First-principles data

GaBPSb [P3m1] (biaxially strained by +4.5% in the (0001) plane, cell otherwise fixed) was studied in DFT-LDA, where its calculated minimum direct band gap equals 0.303 eV. AgK₃Cl₄ [Pm3̄m] was studied in r²SCAN (remark: doubtful: it includes the strain energy of another functional's geometry), where its ΔHf equals -1.76 eV/atom. vacancy-ordered double perovskite Rb2SnCl6 [Fm-3m] (at 1.5 GPa) was studied in HSE06@PBE, where its calculated minimum direct band gap equals 3.745 eV. In the lab, Rb2SnCl6 (Fm-3m) at ambient pressure shows an optical gap of 4.42 eV (powder, diffuse reflectance). lithium hexafluorophosphate [R3̄] was studied in GGA-PBE, where its volume equals 12.2 Å³/atom. titanium [Fm3̄m] (pressurized to 4 GPa) was studied in GFN1-xTB (tight binding), where its volume equals 17.9 Å³/atom. When Ti (P63/mmc) at ambient pressure is measured, the volume is 17.64 Å³/atom (diffraction). Within LAK, AlB₂N₂P [P3m1] (ε_biax = -0.75% in the (0001) plane) is found to have a calculated band gap of 0.63 eV. dipotassium telluride [Fm3̄m] (pressurized to 3 GPa) was studied in PET-OMat-S (machine-learned potential), where its volume equals 39.6 Å³/atom. In the lab, K2Te (Fm-3m) at ambient pressure shows a volume of 45.15 Å³/atom (diffraction). Within DFT-LDA, MoW₂N₃ [P6̄m2] is found to have a near-Fermi-level density of states (DOS, window half-width ≈ 0.2 eV) of 0.527 states/eV per atom. AlTi₃Ge [Pm3̄m] was studied in r²SCAN (remark: without LO-TO splitting), where its top zone-centre optical mode equals 492 cm-1. Within GGA-PBE, TiNbCN [I41md] is found to have a near-Fermi-level density of states (DOS, window half-width ≈ 0.2 eV) of 0.355 states/eV per atom. Within GGA-PBE, caesium calcium hydride [Pm3̄m] is found to have a G_VRH of 19.28 GPa, a VRH-averaged elastic modulus E of 45.41 GPa, an elastic stiffness coefficient c11 of 48.44 GPa, an elastic stiffness coefficient c12 of 10.95 GPa and an elastic stiffness coefficient c44 of 19.65 GPa. Within rSCAN, B2 HgCa is found to have a calculated band gap of 0.00 eV. When it is measured, the band gap is 0 eV (B2 (CsCl type), a metal, no gap). Within HSE06@PBE, InBN₂ [P4̄m2] is found to have a calculated minimum direct band gap of 1.942 eV. Within GGA-PBEsol, AlScN₂ [P4̄m2] (fixed GaAlN₂ cell) is found to have a calculated band gap of 1.83 eV. Within GGA-PBEsol, TiMgSe₃ [R3̄] is found to have a volume of 21.7 Å³/atom. NiRu₃ [P6̄m2] was studied in DFT-LDA, where its volume equals 12.5 Å³/atom. ZnBeSe₂ [R3m] (ε_biax = +1% in the (0001) plane) was studied in r²SCAN, where its volume equals 20.2 Å³/atom. zinc monoselenide was studied in DFT-LDA, where its calculated minimum direct band gap equals 1.406 eV. When ZnSe (F-43m) is measured, the band gap is 2.82 eV (zincblende, direct). zinc-blende beryllium selenide [F4̄3m] (pressurized to 4 GPa) was studied in GW (G0W0 from PBE), where its calculated minimum direct band gap equals 6.192 eV. As measured, BeSe (zincblende, F-43m) at ambient pressure has a smallest direct gap of 5.5 eV (direct gap at zone centre). SnSi₃ [R3m] was studied in GGA-PBEsol, where its B0 equals 74 GPa. Within PET-OMat-S (machine-learned potential), HfTaNb2N4 [P4mm] is found to have a volume of 11.1 Å³/atom. Ru₂CaP₂ [I4/mmm] was studied in r²SCAN, where its near-Fermi-level density of states (DOS, window half-width ≈ 0.2 eV) equals 0.255 states/eV per atom, its isotropically averaged Drude plasma energy equals 4.220 eV, its intraband plasma frequency ωp (E ∥ ab) equals 3.878 eV, its c-axis Drude plasma frequency equals 4.832 eV, its bulk resistivity × MFP, directional mean equals 18.48 10⁻¹⁶ Ω m² and its ρλ perpendicular to the c-axis equals 21.49 10⁻¹⁶ Ω m². RuZr₂N [P6₃/mmc] was studied in PET-MAD-S 1.6 (machine-learned potential) (remark: without LO-TO splitting), where its top zone-centre optical mode equals 469 cm-1. Within PET-OMat-S+D3(BJ) (machine-learned potential), hexagonal lanthanum oxysulphide (pressurized to 8 GPa) is found to have an isotropic average of the lattice thermal conductivity tensor at 300 K of 20.06 W/mK, a phonon thermal conductivity perpendicular to the c-axis at 300 K of 21.47 W/mK, a c-axis lattice thermal conductivity at 300 K of 17.23 W/mK and an average lattice thermal conductivity of the isotopically pure crystal at 300 K of 20.09 W/mK. In experiments on La2O2S (hexagonal, P-3m1) at ambient pressure, the thermal conductivity is 0.05 W/(cm K), or 5 W/(m K) (single crystal).